Simulation summary

Q: What does SCAN give for BaCuTeF (space group P4/nmm)?
A: The volume is 23 Å³ per atom.

Task: estimate the AFQMC result for chalcopyrite CuGaTe2 (geometry: r2SCAN-rVV10) (remark: in a supercell of 8 atoms, carried to the infinite crystal by the RPA).
Answer: volume 27 Å³ per atom

Q: What does optB86b-vdW give for L21 Ni2MnIn?
A: The volume is 14 Å³ per atom.
When it is measured, the volume is 14.01 Å³/atom (diffraction).

Task: estimate the revPBE result for HoIr (space group Pm-3m).
Answer: volume 20 Å³ per atom
Experiment gives HoIr (Pm-3m) a volume of 19.36 Å³/atom (diffraction).

Q: What does revPBE give for IrSe2 (space group Pnma)?
A: The volume is 21 Å³ per atom.
In experiments on it, the volume is 19.35 Å³/atom (diffraction).

Q: What does vdW-DF-cx give for K3Ta2AsS11 (space group Cc)?
A: The volume is 24 Å³ per atom.
Experiment gives K3Ta2AsS11 (Cc) a volume of 24.22 Å³/atom (100 K, diffraction).

Q: What does LAK give for K2Ce(PO4)2 (space group I41/amd)?
A: The volume is 16 Å³ per atom.
Measurements on it find a volume of 15.86 Å³/atom (diffraction).

Q: What does vdW-DF3-opt2 give for GdPd (space group Cmcm)?
A: The volume is 23 Å³ per atom.
Measurements on it find a volume of 22.41 Å³/atom (diffraction).

Q: What does PBE+D3 give for LiBa4Ta3O12 (space group P63mc)?
A: The volume is 14 Å³ per atom.
In experiments on it, the volume is 13.91 Å³/atom (diffraction).

Q: What does LDA give for CsYCdSe3 (space group Cmcm)?
A: The volume is 29 Å³ per atom.
Experimentally, it has a volume of 30.91 Å³/atom (153 K, diffraction).

Q: What does revPBE give for Mo?
A: The volume is 16 Å³ per atom.
Experiment gives it a volume of 15.57 Å³/atom (diffraction).

Task: estimate the r2SCAN+D4 result for carobbiite (KF).
Answer: volume 19 Å³ per atom
Experimentally, it has a volume of 19.11 Å³/atom (diffraction).